Computed values

formula  space group  system  theory  volume [Å³/atom]  measured
TiAlO3  Pnma  +1.5% uniaxial strain along [010]  GGA-PBEsol  9  -
Cd2ZnHgTe4  Pmm2  -  MACE-MPA-0 (machine-learned potential)  35  -
Ga2Al4Sb5P  P3m1  -  r²SCAN  28  -
WMo2TiSe8  P3m1  +2.4% axial strain in the [11-20] direction  r2SCAN+D3(BJ)  21  -
carbon  C2/m  +0.5% axial strain in the [100] direction  SCC-DFTB (tight binding)  6  unstrained C (Fd-3m): volume 5.67 Å³/atom (323 K, diffraction)
antimonselite (antimony(III) selenide)  -  -  vdW-DF3-opt2  27  volume 26.92 Å³/atom (diffraction)
Nb2MnFeIr2Al2  P-4m2  ε_biax = +0.75% in the (001) plane  MACE-MPA-0 (machine-learned potential)  14  -
C3H2F6O4S2  P21  -  MACE-MPA-0+D3(BJ) (machine-learned potential)  14  volume 13.13 Å³/atom (294 K, diffraction)
CS14  R-3m  at 4 GPa  r2SCAN+rVV10  21  CS14 (R-3m) at ambient pressure: volume 25.30 Å³/atom (diffraction)
Hg2Zn3Se4Te  R3m  at 2 GPa  r²SCAN  26  -
Ba2GeO4  Ama2  -  MACE-MPA-0 (machine-learned potential)  19  -
Pt2Ni  P-3m1  -  SOGGA11  14  -
Cd6Zn2Se5Te3  P3m1  -  r²SCAN  30  -
Mg2CuInSe4  P1  P1 order with 54% unlike pairs  MACE-MPA-0 (machine-learned potential)  26  -
SbAlPAs  Pmm2  -  GGA-PBEsol  25  -
Zr6Ge2N  P-31m  ε_biax = +1% in the (11-20) plane  GGA-PBEsol  20  -